TiSnO₄ (010) surface [Cmmm]
functional: r²SCAN
ionization potential: 7.5 eV

TaRh₂ (001) surface [Pnma]
functional: r²SCAN
surface energy: 2.4 J/m²

CaSbO₂Cl [P2₁/m]
functional: G₀W₀@r2SCAN, with spin-orbit coupling where it matters, at 300 K
density-of-states mass of the holes by G0W0: 2.12 mₑ

GaTa₃O₉ (210) surface [Pmc2₁]
functional: r²SCAN
remark: perhaps lowered by a distortion
surface energy: 0.8 J/m²

delafossite AgInO₂
functional: r2SCANh
calculated band gap: 1.5 eV
lab value: optical gap 2.1 eV (from a Tauc plot, at an unstated temperature, by diffuse reflectance, on a powder)

ThSiTe [I4/mmm]
functional: r2SCAN+rVV10
shear modulus: 47 GPa
Young's modulus: 119 GPa

Ag₂AlBS₄ [I-4]
functional: r²SCAN
volume: 19 Å³ per atom

Pt2B [P63/mmc]
functional: G₀W₀@r2SCAN
lifetime of electrons at 2 eV by G0W0: 8.6 fs
inelastic mean free path of electrons at 2 eV by G0W0: 6.9 nm
inelastic mean free path of electrons at 5 eV by G0W0: 1.74 nm
lifetime of holes at 2 eV by G0W0: 5.1 fs
inelastic mean free path of holes at 2 eV by G0W0: 2.3 nm

DyTaN2 [Pnma], (011) surface
functional: r²SCAN
work function: 2.5 eV

TiWZn [P4/nmm]
functional: r²SCAN
net moment: 0.0 μB per atom

Pr3Pd4Ge4 [Immm]
functional: r²SCAN
volume: 21 Å³ per atom

BiAl(BO₃)₂ (001) surface [C2]
functional: r²SCAN
surface energy: 0.9 J/m²

Ba₂GeP₂ [P2₁/c]
functional: perturbation theory (r2SCAN)
electronic permittivity, as AMSET was given it: 9.5

LaYTe3 [Cmcm]
functional: r²SCAN
lattice thermal conductivity along a at 300 K by the Boltzmann equation in r2SCAN: 1.58 W/(m K)
lattice thermal conductivity along b at 300 K by the Boltzmann equation in r2SCAN: 0.90 W/(m K)
lattice thermal conductivity along c at 300 K by the Boltzmann equation in r2SCAN: 1.05 W/(m K)
free path beyond which half of the heat is carried at 300 K by the Boltzmann equation in r2SCAN: 5.6 nm
mean lattice thermal conductivity with one isotope of each element at 300 K by the Boltzmann equation in r2SCAN: 1.18 W/(m K)
share of the heat-carrying phonons' scattering that is by four-phonon collisions at 300 K by the Boltzmann equation in r2SCAN: 14.5 %

kesterite Na₂ZnSnS₄, temperature: 300
functional: HSE
lattice thermal conductivity in its best direction at 300 K by the Boltzmann equation in HSE06: 2.30 W/(m K)
mean lattice thermal conductivity with one isotope of each element at 300 K by the Boltzmann equation in HSE06: 2.21 W/(m K)
share of the heat-carrying phonons' scattering that is by four-phonon collisions at 300 K by the Boltzmann equation in HSE06: 14.9 %
free path beyond which half of the heat is carried at 300 K by the Boltzmann equation in HSE06: 25.9 nm
lattice thermal conductivity along a at 300 K by the Boltzmann equation in HSE06: 2.30 W/(m K)
lattice thermal conductivity along b at 300 K by the Boltzmann equation in HSE06: 2.30 W/(m K)

BaZn₂Sb₂ [Pnma]
functional: r2SCAN, harmonic
top of the phonon spectrum by r2SCAN: 196 cm⁻¹
lowest frequency by r2SCAN among the waves that double the primitive cell (negative if imaginary): 24.2 cm⁻¹
ratio of the lowest phonon gap's upper edge to its lower (1 if there is no gap) by r2SCAN: 1